Calculated properties

With HSE03, we obtain for Nb-site Pd in anti-NiAs-type niobium mononitride (substitution level 1/18) a density of states within about 0.4 eV of the Fermi level of 0.157 states/eV per atom. With r2SCAN, we obtain for a neutral Si vacancy (site 2 of 3) in Y2Ir3AuSi4 (C222, no. 21) (40-atom host supercell, chemical potentials taken from the elemental phases) a defect formation energy of 2.23 eV. Calculations on Co-site Ni in Zr2Co6B (Fm-3m, no. 225) (substitution level 1/24) with PBEsol yield a density of states within about 0.4 eV of the Fermi level of 0.772 states/eV per atom, a spin polarisation near the Fermi level of -25.41 %, a net spin moment of the cell of 8.644 μB and a largest spin moment on one atom of 0.538 μB. Calculations on a neutral Ga-on-In antisite (site 2 of 5) in ordered In0.625Ga0.375As (Pm, no. 6) (supercell of 32 atoms) with r²SCAN0+SOC yield a calculated widest gap near the Fermi level of 1.206 eV and a calculated gap between filled and empty levels of 1.206 eV. With HSE06, we obtain for Ag2HgGeS3Se (Cm, no. 8) a shortest distance between two atoms of 2.233 Å. With AM05, we obtain for ZrSi2 (zirconium disilicide) (P21/m, no. 11) a volume of 16.2 Å³/atom. In the lab, ZrSi2 (Cmcm) shows a volume of 16.79 Å³/atom (diffraction). With vdW-DF2, we obtain for a neutral O vacancy (next to 2 Ir and 1 Ru) in RuIr3O8 (R-3, no. 148) (supercell of 24 atoms) (remark: doubtful: the average over energy may be far from the value at the Fermi level itself, and can even change the other way) a density of states within about 0.4 eV of the Fermi level of 0.635 states/eV per atom. With r²SCAN+D3(BJ), we obtain for Si3GeS4Se4 (P1, no. 1) a mean electron mass of 0.91 m_e. Calculations on Li2IrI2Br4 (C2/m, no. 12) with MACE-MPA-0 (machine-learned potential) (remark: doubtful: it includes the strain energy of another functional's geometry) yield an energy of mixing from Li2IrBr6 and Li2IrI6 in the P-31m structure of 0.301 meV/atom. Calculations on Sr2ScAgTe4 (P2/m) with HSE06 yield a mean distance from Sr to its 6 nearest neighbours of 3.305 Å. With HSE06, we obtain for a neutral Zn-on-S antisite in Zn4SSe2Te (I-4, no. 82) (supercell of 32 atoms) (remark: doubtful: a hybrid seldom loses a moment, so this one has probably kept a false state from its start) a calculated widest gap near the Fermi level of 1.480 eV, a calculated gap between filled and empty levels of 0.000 eV, a net spin moment of the cell of 0.000 μB and a largest spin moment on one atom of 0.000 μB. With HISS, we obtain for a (100) film of Ba2Cu2O3 (about 13 Å thick (on the ordered crystal's own axes)) an ionization energy of 4.95 eV. Calculations on Ba3Au(11-20) surface (R-3m, no. 166) (slab thickness = 11.5 Å) with r²SCAN+D4+SOC yield a work function of 2.38 eV. Calculations on PtNi2Cu3(0001) surface (R-3m, no. 166) (slab thickness = 18.8 Å) with r2SCAN yield a net moment of 0.25 μB/atom. With HSE06, we obtain for Rh-site Au (site 1 of 3) in Sc2Ir3Rh3B4 (P2/m, no. 10) (substitution level 1/6) (remark: doubtful: it includes the strain energy of another functional's geometry) a substitution energy of 2.28 eV. Calculations on V3P(100) surface (I-4, no. 82) (slab thickness = 11.6 Å) with HSE06 yield a work function of 3.34 eV.